Computed values

crystal  space group  case  method  remark  result  measured
AlBN2  Pm  +2% uniaxial strain along [100], other dimensions held  rMGGAC  -  calculated band gap 2.19 eV  -
CrB-type YSi  Cmcm  +0.8% uniaxial strain along [100]  DFT-PBEsol  without LO-TO splitting  highest zone-center phonon 350 cm⁻¹  -
rock-salt GaTe  Fm-3m  -3% uniaxial strain along [111]  DFT (LDA)  -  volume 24.0 Å³ per atom  unstrained GaTe (C2/m): volume = 29.94 Å³/atom (diffraction)
K2LaYO4  P2/m  -  hybrid DFT (HSE06)  -  mean distance from K to its 6 nearest neighbours 2.839 Å  -
HfRh2Cu  P4/mmm  -  DFT-PBEsol  -  density of states within about 0.2 eV of the Fermi level 0.874 states/eV per atom; mean Fermi velocity 2.879 10⁵ m/s  -
Cd4Hg2STe5  P3m1  -  hybrid DFT (HSE06)  -  calculated band gap 0.39 eV  -
Pb5S2Se2Te  R3m  +2% axial strain along [0001] at fixed cross-section  DFT-PBEsol  -  calculated band gap 0.22 eV  -
YHAt2  P6_3/mmc  -  PET-MAD-S 1.6+D3(BJ) (machine-learned potential)  -  formation energy -1.28 eV per atom  -
Ti3CuN2  P63/mmc  -  DFT (r2SCAN)  -  formation energy -1.31 eV per atom  -
Hf2Pb  Cmcm  -  SG4  -  density of states within about 0.2 eV of the Fermi level 0.798 states/eV per atom  -
NaAsTe2  R-3m  -  DFT-PBEsol  -  hole mass (harmonic mean over directions) 0.364 m_e; shear modulus (Hill average) 20.52 GPa; Young's modulus (Hill average) 51.65 GPa; elastic constant C11 74.38 GPa; elastic constant C12 19.73 GPa  -
wurtzite CdSe  P63mc  -  hybrid DFT (HSE06)  -  calculated band gap 1.57 eV  band gap = 1.74 eV (300 K)
NH4I  Imm2  -  r2SCAN+D3(BJ)-ATM  -  volume 15.6 Å³ per atom  -
Rb2V2BrCl5  Amm2  -  MACE-MPA-0 (machine-learned potential)  not the ground state  formation energy -1.58 eV per atom  -
ScCu4Au  F-43m  -  DFT (r2SCAN)  -  density 9.996 g/cm³; mean distance to the nearest neighbour 2.579 Å; lattice constant a 6.908 Å; mean distance from the Cu site to its 6 nearest neighbours 2.442 Å  -
MgSnPbTe3  Imm2  -  r2SCAN+SOC  doubtful: the gap is so narrow that the bands may be crossed or inverted  calculated smallest direct gap 0.484 eV  -